Computed values

We ran r²SCAN+rVV10 on Li<sub>4</sub>Zn<sub>5</sub>Si<sub>3</sub> [#187] and found that its width of the photon-energy range with indefinite permittivity is 0.00 eV, its C*<sub>ab</sub> is 4, its perceptual lightness L* is 79, its CIELAB a* is 1, its b* value is -4 and its smallest principal value of ħω_p is 3.76 eV. We ran r2SCAN meta-GGA on TaNbTc<sub>2</sub> [#225] and found that its phonon-limited resistivity at 300 K along the most conductive direction (r2SCAN) is 4.44 uOhm cm, its r2SCAN electrical resistivity anisotropy ratio (max/min) is 1, its r2SCAN electron-phonon resistivity at 77 K in the Ziman approximation is 0.50 uOhm cm, its phonon-limited (1/ρ)(dρ/dT) at T = 300 K from r2SCAN is 0.381 % per K, its Drude momentum relaxation time at T = 300 K calculated with r²SCAN is 34.3 fs and its r2SCAN plasma frequency is 5.67 eV. We ran GGA-PBEsol on ScRhH [#123] and found that its ΔE<sub>f</sub> is -0.77 eV atom⁻¹. We ran DFT-LDA on CaMg [Pm-3m] and found that its volume per atom is 28.7 Å^3/atom. We ran r²SCAN+rVV10 on InGa3O6 [Cm] and found that its mass density is 6.18 g/cm³, its energy above the lowest-energy combination of other phases is 28 meV atom⁻¹ and its cohesive energy per atom is 4.95 eV atom⁻¹. We ran PBEsol against the same mixture on NaMg2Pd2Pt [P4/mmm] (compare: mixture) and found that its E(compound) − E(competing-phase mixture) in PBEsol is 52 meV atom⁻¹. We ran r2SCAN meta-GGA on CuPt-ordered InGaP<sub>2</sub> [#160] and found that its volume per atom is 23.0 Å^3/atom. We ran r²SCAN+rVV10 on Co3Te4 [C2/m] and found that its ΔE<sub>f</sub> is -0.04 eV atom⁻¹. We ran r²SCAN+rVV10 on Na3NdBi2 [P-3m1] and found that its volume per atom is 28.4 Å^3/atom. When LaZn<sub>2</sub>Al<sub>2</sub> [#139] is calculated with GGA-PBEsol, the volume per atom is 19.3 Å^3/atom. When LaZn2Al2 (I4/mmm) is measured, the volume is 20.29 Å³/atom (diffraction). When BaH<sub>2</sub>S<sub>2</sub> [#166] is calculated with r²SCAN+rVV10, the ΔE<sub>f</sub> is -1.05 eV atom⁻¹. We ran r2SCAN meta-GGA on AgBi2MgO6 [R3] and found that its mass density is 7.86 g/cm³, its energy above the lowest-energy combination of other phases is 111 meV atom⁻¹, its cohesive energy per atom is 3.80 eV atom⁻¹ and its density of states at the Fermi level is 0.29 per eV per atom.